Ga2OF4 in P-1 by r²SCAN => modulus of rigidity 55 GPa, modulus of elasticity in tension 138 GPa
rhombohedral PdAu₃Be₄ in R3, #146 by r²SCAN => modulus of rigidity 38 GPa, modulus of elasticity in tension 106 GPa
hexagonal La₂Y in P6₃/mmc, #194 by PBEsol => modulus of rigidity 19 GPa, modulus of elasticity in tension 48 GPa
cubic TaNi₂Zn in Fm-3m, #225 by r²SCAN => modulus of rigidity 57 GPa, modulus of elasticity in tension 158 GPa
NaZrSe2 in R-3m by r²SCAN => modulus of rigidity 33 GPa, modulus of elasticity in tension 83 GPa
orthorhombic HgCd₂SeS₂ in Cmc2₁, #36 by r2SCAN+rVV10 => modulus of rigidity 14 GPa, modulus of elasticity in tension 40 GPa
orthorhombic La₇AcO₈Te₂Se₂ in Amm2, #38 by r2SCAN+rVV10 => modulus of rigidity 35 GPa, modulus of elasticity in tension 90 GPa
tetragonal RhGa₅ in I4/mcm, #140 by r²SCAN => modulus of rigidity 32 GPa, modulus of elasticity in tension 88 GPa
CuCd in Pm-3m by r2SCAN+rVV10 => modulus of rigidity 33 GPa, modulus of elasticity in tension 90 GPa
monoclinic Be₂GeO₄ in P2₁/c, #14 by r²SCAN => modulus of rigidity 77 GPa, modulus of elasticity in tension 191 GPa
Nb3Si in I-4 by r²SCAN => modulus of rigidity 68 GPa, modulus of elasticity in tension 181 GPa
hexagonal C40 TiSi₂ by r²SCAN => modulus of rigidity 129 GPa, modulus of elasticity in tension 301 GPa; vs measured: TiSi2 (Fddd): shear modulus = 116.9 GPa (single crystal, Hill average of Nakamura's measured elastic constants), Young's modulus = 264 GPa (293 K)